{"compound": "Al4As3Sb", "space_group": "R3m", "method": "PBE", "hole conductivity effective mass (directional harmonic mean) [m₀]": 0.244, "Voigt–Reuss–Hill shear modulus [GPa]": 36.15, "modulus of elasticity (Hill average) [GPa]": 90.62, "elastic stiffness coefficient c11 [GPa]": 115.1, "elastic stiffness coefficient c12 [GPa]": 36.56}
{"compound": "BiAsAl2O6", "space_group": "Pm", "method": "PBE+D3(BJ)", "remark": "doubtful: it includes the strain energy of another functional's geometry", "BiAlO3–AsAlO3 mixing energy (R3m endmembers as reference) [meV atom⁻¹]": 13.46}
{"compound": "B3N2P", "space_group": "Cm", "system": "Si substituting for B (site 4 of 6), 1 in 18", "method": "PBE", "mean distance between the dopant and the closest atom [Å]": 1.677, "change in average atomic volume [%]": 6.625}
{"compound": "(11-20)-oriented wurtzite cadmium telluride surface", "system": "6.9 Å thick film", "lab value": "CdTe (F-43m): electron affinity = 4.28 eV", "method": "HSE06", "conduction band minimum below the vacuum level [eV]": 3.28}
{"compound": "HfZrCN", "space_group": "#156", "system": "point defect Mo_{Hf}, 1 of 9 replaced", "method": "PBEsol", "ΔE_sub [eV]": 2.03}
{"compound": "NbNiAl2", "space_group": "#119", "method": "MACE-MPA-0 (machine-learned potential)", "remark": "without LO-TO splitting", "top zone-centre optical mode [1/cm]": 354}
{"compound": "(0 0 1)-oriented MnAu2 surface", "space_group": "#139", "system": "8.6 Å thick film", "method": "PBEsol", "DOS within ~0.2 eV of EF [states/eV per atom]": 0.566, "spin polarization ratio near the Fermi energy [%]": -40.88, "largest local spin magnetic moment μ_spin [μ_B]": 3.922}
{"compound": "(0 1 0)-oriented tantalum pentoxide surface", "space_group": "#65", "system": "19.4 Å thick film", "method": "LDA", "surface energy σ [J/m2]": 0.90}
{"compound": "alpha-titanium trichloride", "space_group": "#148", "system": "sheet, 1-layer slab", "method": "LDA", "WF [eV]": 5.27}
{"compound": "RuCoNiPt2Al5", "space_group": "#38", "method": "PBEsol", "remark": "doubtful: it includes the strain energy of another functional's geometry", "RuCoNi3Al5–RuCoPt3Al5 mixing energy (Amm2 endmembers as reference) [meV atom⁻¹]": -3.872}
{"compound": "(1 1 1)-oriented molybdenum surface", "system": "6.3 Å thick film", "method": "PBEsol", "mean nearest-neighbour (NN) spacing [Å]": 2.594, "film thickness t from the outermost nuclear positions [Å]": 5.020, "shortest interatomic distance [Å]": 2.510}
{"compound": "Zr2N", "space_group": "P42/mnm", "system": "Nb substituting for Zr, 6.25% Nb", "method": "PBEsol", "DOS within ~0.4 eV of EF [states/eV per atom]": 0.495}